Computed values

[PBE+D3(BJ)] Sb2STe2 (P3m1): length of lattice vector a = 4.138 Å, c-axis lattice parameter = 28.77 Å
[PBEsol] Li4Ag2InBi (R3m): length of lattice vector a = 4.644 Å, c-axis lattice parameter = 23.08 Å
[PBE] cesium oxide (R3̄m, #166): length of lattice vector a = 4.250 Å, c-axis lattice parameter = 22.79 Å; vs experimental value: a = 4.256, c = 18.99 Å (X-ray powder diffraction)
[PBEsol] GeSb₂Se₂Te₂ (R3̄m, #166): length of lattice vector a = 4.099 Å, c-axis lattice parameter = 37.98 Å, calculated density = 6.575 g/cm3, average nearest-neighbor distance = 2.885 Å, smallest interatomic separation = 2.780 Å
[PBEsol] TaSiC₂ (R3m, #160): length of lattice vector a = 3.190 Å, c-axis lattice parameter = 16.57 Å
[PBEsol] rock salt yttrium nitride: length of lattice vector a = 4.855 Å, calculated density = 5.973 g/cm3, average nearest-neighbor distance = 2.428 Å, smallest interatomic separation = 2.428 Å; vs experimental value: a = 4.877 Å (NaCl type, 296 K), density 5.9 g/cm³ (cubic, theoretical density)
[PBE] CuPt-type Ga₂AsSb, Sn on the Ga site (next to 1 As and 3 Sb), 1 of 14 replaced: length of lattice vector a = 4.282 Å, c-axis lattice parameter = 20.85 Å, doped-site bond distance d_avg, averaged over the 4 nearest neighbours = 2.773 Å, ΔV_atom/V_atom = 2.683 %
[PBE] PtNiSi (P3m1): length of lattice vector a = 3.895 Å, c-axis lattice parameter = 6.280 Å